{"compound": "scheelite-type WBaO₄", "space_group": "I4₁/a, tetragonal", "system": "+2% biaxial strain in the (001) plane", "method": "DFT (PBEsol)", "ε(0)": 9.7, "lab value": "unstrained WBaO4 (I41/a): static permittivity 8.2 (ceramic, microwave frequency, sintered)"}
{"compound": "NaAgC2", "space_group": "P4/mmm", "method": "DFT (PBEsol)", "ε(0)": 6.3}
{"compound": "orthorhombic AgYSSe", "space_group": "Cmm2, orthorhombic", "system": "+2.25% uniaxial strain along [010]", "method": "r2SCAN meta-GGA", "remark": "doubtful", "ε(0)": 18.3}
{"compound": "tetragonal GaAg₂YS₄", "space_group": "I4̄, tetragonal", "method": "DFT (PBEsol)", "ε(0)": 9.5}
{"compound": "InAgCs₂Cl₆ double perovskite", "method": "r2SCAN+D3(BJ)", "ε(0)": 8.0}
{"compound": "half-Heusler RhHfAs", "method": "r2SCAN meta-GGA", "remark": "doubtful", "ε(0)": 21.0}
{"compound": "Rb4I3BrF4", "space_group": "Amm2", "method": "r2SCAN+D3(BJ)-ATM", "ε(0)": 8.1}
{"compound": "trigonal ZrGe₂O₆", "space_group": "P3̄1m, trigonal", "system": "+6.75% shear strain between [11-20] and [0001]", "method": "r2SCAN+D3(BJ)-ATM", "ε(0)": 24.3}
{"compound": "GaAl4BAs6", "space_group": "Cm", "method": "DFT (PBEsol)", "remark": "doubtful", "ε(0)": 12.9}
{"compound": "monoclinic In₂SrO₄", "space_group": "C2, monoclinic", "method": "DFT (PBEsol)", "ε(0)": 11.9, "lab value": "In2SrO4 (Pnma): static permittivity 12.3 (polycrystal, 96.5% dense, microwave dielectric measurement)"}
{"compound": "monoclinic Cu₃Sc₂YO₆", "space_group": "C2/m, monoclinic", "method": "DFT (PBEsol)", "remark": "doubtful: it relaxed to a cell whose proportions differ from the given one's by over 8%", "ε(0)": 13.3}
{"compound": "trigonal Mg₂HgSSe₂", "space_group": "P3m1, trigonal", "method": "DFT (PBEsol)", "remark": "doubtful", "ε(0)": 11.3}
{"compound": "Mg2GeO4", "space_group": "Imma", "method": "DFT (PBEsol)", "ε(0)": 9.9}
{"compound": "orthorhombic MgSiPAs", "space_group": "I2₁2₁2₁, orthorhombic", "method": "DFT (PBEsol)", "remark": "doubtful", "ε(0)": 12.0}
{"compound": "monoclinic CdRbClBr₂", "space_group": "P2₁/m, monoclinic", "system": "+1.5% biaxial strain in the (001) plane, other dimensions held", "method": "DFT (PBEsol)", "ε(0)": 9.1}
{"compound": "K2NaIrH6", "space_group": "Fm-3m", "system": "+1.6% biaxial strain in the (110) plane, other dimensions held", "method": "DFT (PBEsol)", "ε(0)": 9.7}